## Pt5W (P4/mmm)
LDA results
density of states N(E) averaged over approximately E_F ± 0.2 eV: 1.222 states/eV per atom

## Pt4MnY2As3 (P-4m2)
r2SCAN results
density of states N(E) averaged over approximately E_F ± 0.2 eV: 0.485 states/eV per atom
spin polarisation in the vicinity of the Fermi level: 12.83 %
largest local magnetic moment (spin contribution): 4.011 Bohr magnetons

## Fe2SmC2 (I4/mmm), (100) plane strained biaxially by +1.5%
PBEsol+DMFT results
largest lasting magnetic moment of any d shell in the paramagnetic regime: 0.124 Bohr magnetons
largest equal-time local magnetic moment of any d shell: 1.695 Bohr magnetons
quasiparticle mass renormalisation: 1.215

## Cr7Si (Pm-3)
AM05 results
calculated band gap: 0.00 eV

## nickel(II) niobate (NiNb2O6) (Cmmm)
PBEsol results
remark: not the ground state
volume: 11.1 Å³/atom
experimental value: NiNb2O6 (Pbcn): volume = 11.09 Å³/atom (diffraction)

## yttrium orthochromite (YCrO3) (Pnma)
PBEsol results
remark: not the ground state
total magnetic moment per atom: 0.60 μB/atom

## FeNaF6 (R-3)
HSE06 results
remark: doubtful
electron band mass: 1.93 m_e

## Pb2FeAsO6 (Fm-3m)
r2SCAN results
remark: not the ground state
total magnetic moment per atom: 0.50 μB/atom

## FeMn2Nb (P4/mmm)
PBEsol results
volume: 12.4 Å³/atom

## U3Si (I4/mcm), +2.4% biaxial strain in the (100) plane
r2SCAN results
lattice parameter c: 8.740 Å
ρ_calc: 15.74 g cm⁻³
mean NN distance: 2.881 Å
minimum first-shell distance around Si: 2.937 Å
d_max from Si to its first coordination shell: 3.063 Å
strain perpendicular to the (100) plane: -1.327 %
experimental value: unstrained U3Si (body-centered tetragonal, I4/mcm): a = 6.017, c = 8.679 Å (X-ray diffraction), density = 15.58 g/cm³ (X-ray diffraction)

## ZnAl2Mg2S6 (C2/m)
PET-OMat-S (machine-learned potential) results
B_0: 62 GPa

## HgPt2Sc (P4/mmm)
WC results
density of states N(E) averaged over approximately E_F ± 0.2 eV: 0.490 states/eV per atom
Fermi velocity averaged over the Fermi surface: 4.964 10⁵ m/s

## Ag2InYBa2S2Se4 (C2/m), under uniaxial strain of +1.5% in the [100] direction, other dimensions fixed
r2SCAN results
electron band mass: 0.25 m_e

## Hf2V2O7 (C2/m)
r2SCAN results
E_f: -3.08 eV atom⁻¹

## HfNbF6 (P4/mmm), P4/mmm order with 33% unlike pairs
r2SCAN results
calculated band gap: 0.00 eV

## Ga3Ir2RuSc3 (P-62m)
MS-PBEl results
remark: doubtful: it includes the strain energy of another functional's geometry
E_f: -0.78 eV atom⁻¹

## C16H11BrO (P21/c), external pressure of 3 GPa
rVV10 results
remark: doubtful: the cell isn't fully relaxed
electron band mass: 4.37 m_e

## Sc5Sb4Se (Immm)
r2SCAN results
ρ_calc: 5.348 g cm⁻³
mean NN distance: 2.886 Å
cell parameter a: 4.099 Å
b lattice parameter: 5.822 Å
lattice parameter c: 20.58 Å
mean distance between the selenium site and the 6 closest atoms: 2.865 Å

## dimanganese boride (Mn2B) (I4/mcm)
r2SCAN results
volume: 8.6 Å³/atom
experimental value: volume = 9.29 Å³/atom (diffraction)

## NiPt2Fe (P4/mmm)
PBEsol results
volume: 13.2 Å³/atom

## Au3V (I4/mmm)
PBEsol results
remark: not the ground state
total magnetic moment per atom: 0.55 μB/atom

## Mg4S2SeTe (I-42m)
HSE06 results
calculated band gap: 3.13 eV

## GeSc4STe6 (P-3m1)
rev-vdW-DF2 results
E_f: -1.12 eV atom⁻¹

## Mg7CuO8 (R-3m), at 15 GPa
r2SCAN results
relative volume variation: -7.144 %